orthorhombic Ba2PdH4 in Pnma, no. 62 | r2SCAN+rVV10 | volume: 17 Å³ per atom
cubic Sc2V2O7 in Fd-3m, no. 227 | r2SCAN+U | density: 4.43 g/cm³ | energy above competing phases: 56 meV/atom
gamma-YDS in P21/c, no. 14 | r²SCAN | volume: 13 Å³ per atom [observed: Y2Si2O7 (C2/m): volume = 12.91 Å³/atom (100 K, diffraction)]
triclinic In6Sb2As3P in P1, no. 1 | the study of doping limits (r2SCAN+rVV10, against HSE06's band edges) | p-type doping limit above the valence-band top: -0.64 eV